Benchmark for alpha-KO2 (I4/mmm)

Density. Calculations give 2.22 g/cm³ with DFT-PBE. Measurements give 2.16 g/cm³ (298 K) and 2.14 g/cm³.

Volume. Calculations give 17.73 Å³/atom with DFT-PBE. Experiment gives 18.16 Å³/atom (diffraction).

Formation energy. Calculations give -0.864 eV/atom with DFT-PBE. Measurements give -284.93 kJ/mol, or -0.98437 eV/atom (formation enthalpy, 298 K) and -284.9 kJ/mol, or -0.9843 eV/atom (formation enthalpy, 298.15 K, National Bureau of Standards evaluation of measured thermochemical data).